According to GGA-PBEsol, trigonal CsAlAsH (space group P3m1) ((0001)-plane biaxial strain: +2.4%) has a mean electron effective mass of 0.16 electron masses.
At the optB88-vdW level, orthorhombic YTiNi (space group Pnma) (remark: doubtful: it includes the strain energy of another functional's geometry) shows a formation energy of -0.31 eV per atom.
At the WC level, trigonal AuAg2SnBi (space group P3m1) shows a volume of 23.6 Å³ per atom.
At the TASK level, rhombohedral LaClAt2 (space group R3m) ((0001)-plane biaxial strain: +1%) shows a computed smallest direct gap of 2.764 eV.
At the MACE-MPA-0 (machine-learned potential) level, tetragonal Ir3Pt4Cu (space group P4/mmm) (with the lattice vectors of Co3Pt4Cu) shows a bulk modulus of 446 GPa.
According to BEEF-vdW, NiSn4 (space group P3121) has a formation energy of -0.04 eV per atom.
According to r²SCAN, tetragonal CdMnOS (space group P4/nmm) (with the lattice vectors of CdCoOS) has a reflectance at 589 nm of 17.34 %, a refractive index at 589 nm of 2.075, an extinction coefficient at 589 nm of 0.766, a refractive index at 193 nm of 1.468 and an extinction coefficient at 193 nm of 1.478.
At the WC level, Sc5PdAl4 (space group P4/mmm) (remark: doubtful) shows a density of states within about 0.2 eV of the Fermi level of 0.406 states/eV per atom.
At the HSE level, tetragonal Ca4Bi2O (space group I4/mmm) (+1.5% axial strain along [100] at fixed cross-section) shows a mean distance to the nearest neighbour of 2.723 Å, a shortest distance from Ca to its first shell of neighbours of 2.372 Å and a longest distance from Ca to its first shell of neighbours of 2.697 Å.
According to r²SCAN, HfTi3O8 (space group Immm) (+0.8% uniaxial strain along [100]) has a volume of 11.0 Å³ per atom.
At the r²SCAN level, tetragonal Tl3SeO4F (space group I4/mcm) (ε_[001] = +1.2%, uniaxial) shows a mean transverse strain of -0.477 %.
According to PET-OMat-S (machine-learned potential), orthorhombic MgCdCu2O4 (space group Cmmm) has a lowest optical phonon at the zone centre (negative if imaginary) of -291.6 cm⁻¹.
According to rVV10, monoclinic SnReS4 (space group C2/m) has a density of states within about 0.2 eV of the Fermi level of 0.642 states/eV per atom, a spin polarisation near the Fermi level of 42.74 % and a largest spin moment on one atom of 0.661 μB.
According to GGA-PBEsol, VSn4 (space group I-42m) (-1% uniaxial strain along [100]) has a lattice constant c of 6.483 Å, a density of 7.413 g/cm³, a mean distance to the nearest neighbour of 2.717 Å, a shortest distance from V to its first shell of neighbours of 2.717 Å, a longest distance from V to its first shell of neighbours of 2.745 Å and a mean transverse strain of 0.341 %.
At the GGA-PBEsol level, rhombohedral Si7Ge2Sn5 (space group R3m) (under 1 GPa) shows a computed band gap of 0.00 eV.
According to LDA (VWN), rhombohedral Sc2InSe (space group R3m) has a density of states within about 0.2 eV of the Fermi level of 0.694 states/eV per atom and a mean Fermi velocity of 3.264 10⁵ m/s.
According to HSE, AlGaSe3 (space group Pmm2) has a computed smallest direct gap of 1.873 eV and a hole mass (harmonic mean over directions) of 0.798 m_e.
According to GGA-PBEsol, rhombohedral Pb3Cd2S3Te2 (space group R3m) (ε_[1-100] = -1.5%, uniaxial) has a mean electron effective mass of 0.22 electron masses.
According to HSE, hexagonal IrSn8 (space group P-62m) has a formation energy of 0.00 eV per atom.
According to r2SCAN+D3(BJ)-ATM, tetragonal ScAuIn5 (space group P4/mmm) has a formation energy of -0.29 eV per atom.
According to GGA-PBEsol, rhombohedral Rh4CoSi2 (space group R-3m) (UUD spin structure) has a mean distance to the nearest neighbour of 2.434 Å.
According to HISS, NbTa2W8 (space group C2/m) has a computed band gap of 0.00 eV.
At the DFT-LDA level, tetragonal MoFe2Pt3 (space group P4/mmm) ((001)-plane biaxial strain: -2.4%) shows a density of states within about 0.2 eV of the Fermi level of 0.772 states/eV per atom, a spin polarisation near the Fermi level of -3.51 % and a largest spin moment on one atom of 2.655 μB.
According to r²SCAN, hexagonal CuIn6Sb2 (space group P-62m) (P-62m-ordered, unlike-pair fraction 42%) has a computed band gap of 0.00 eV.
According to GGA-PBEsol, tetragonal UAsTe (space group P4/nmm) ((001)-plane biaxial strain: +3%) has a strain normal to the (001) plane of -3.737 %.
At the DFT-LDA level, hexagonal HgZnSSe (space group P63mc) (remark: doubtful: the gap is so narrow that the bands may be crossed or inverted) shows a computed band gap of 0.06 eV.
At the GGA-PBEsol level, orthorhombic lanthanum yttrium oxide (space group Imma) ((100)-plane biaxial strain: -1%) shows an energy relative to the unstrained cell of 2.806 meV/atom and a mean in-plane stress, positive in tension of -2.825 GPa.
At the r²SCAN level, Ta3Cu4 (space group I4/mmm) shows a density of 13.13 g/cm³, a mean distance to the nearest neighbour of 2.599 Å, a lattice constant a of 2.789 Å, a lattice constant c of 25.91 Å and a mean distance from the Ta site to its first shell of neighbours of 2.915 Å.
According to TASK, tetragonal Ca2FeMoO6 (space group P4/mmm) (with the lattice vectors of Sr2FeMoO6) has a net magnetic moment of 0.54 μB per atom. As measured, unstrained Ca2FeMoO6 (monoclinic double perovskite, P21/c) has a saturation moment per atom of 0.37 μB (ceramic, SQUID magnetometry).
At the GGA-PBEsol level, trigonal SrMg5P4 (space group P-3m1) shows a volume of 20.9 Å³ per atom.
At the RS-DDH level, monoclinic P2Se3S (space group Cm) shows a computed band gap of 0.78 eV.
At the r²SCAN level, PbSnTe2 (space group P4/mmm) shows a bulk modulus of 43 GPa.